[PET-OMAD-S (machine-learned potential)] Al3PAsSb in Imm2 (remark: doubtful): mean lattice thermal conductivity at 300 K = 27.31 W/(m K), mean lattice thermal conductivity at 300 K with a single isotope of each element = 27.60 W/(m K)
[HSE06] antiperovskite Sr3NSb in Pm-3m, +2.4% (111) biaxial strain: theoretical band gap = 0.9 eV [experiment: unstrained Sr3NSb (Pm-3m): band gap 1.15 eV (powder, diffuse reflectance)]
[r2SCAN] YGaN2 in P-4m2, 5 GPa: volume = 14 Å³ per atom
[r²SCANh] CuAu-ordered InGaSb2 in P-4m2: theoretical band gap = 0.6 eV [experiment: Ga0.5In0.5Sb (alloy, F-43m): band gap 0.34 eV]
[PBEsol] ordered Mg0.5Zn0.5Se in Cm: density = 4.239 g/cm³, mean distance to the nearest neighbour = 2.476 Å, lattice constant a = 15.10 Å, lattice constant b = 4.086 Å, lattice constant c = 7.109 Å, β of the conventional cell = 117.8 °
[PET-MAD-S 1.6 (machine-learned potential)] Ta2NbN3 in P-6m2 (remark: without LO-TO splitting): top optical phonon = 727 cm⁻¹
[WC] Ti2AlN in P63/mmc, +2.4% biaxial strain in the (0001) plane: density of states within about 0.2 eV of the Fermi level = 0.485 states/eV per atom, energy relative to the unstrained cell = 14.55 meV/atom, mean in-plane stress, positive in tension = 7.551 GPa
[mBJ] T2-MgAl2C2, +2% [11-20] uniaxial strain: theoretical band gap = 2.3 eV
[revTPSS] GaP, +1.6% (001) biaxial strain: hole mass (harmonic mean over directions) = 0.204 m_e, energy relative to the unstrained cell = 3.927 meV/atom, mean in-plane stress, positive in tension = 2.062 GPa [experiment: unstrained GaP (cubic, F-43m): hole mass 0.6 m_e]
[PBEsol] tetragonal YC2 in I4/mmm, -3% [001] uniaxial strain: lowest optical phonon at the zone centre (negative if imaginary) = 326.0 cm⁻¹
[r2SCAN] VTaCP in P-6m2: density of states within about 0.2 eV of the Fermi level = 0.561 states/eV per atom, mean Fermi velocity = 3.815 10⁵ m/s
[PBE] rock-salt RbBr: Poisson's ratio (Hill average) = 0.274, longitudinal speed of sound in a polycrystal = 2.531 km/s, transverse speed of sound in a polycrystal = 1.413 km/s, elastic Debye temperature = 133.5 K [experiment: Poisson's ratio 0.298 (rock salt, single crystal, 295 K, Hill average of single-crystal constants, ultrasonic pulse), longitudinal speed of sound 2.591 km/s (isotropic speed), transverse speed of sound 1.37 km/s (B1, polycrystal), Debye temperature 130 K (298 K, from elastic constants)]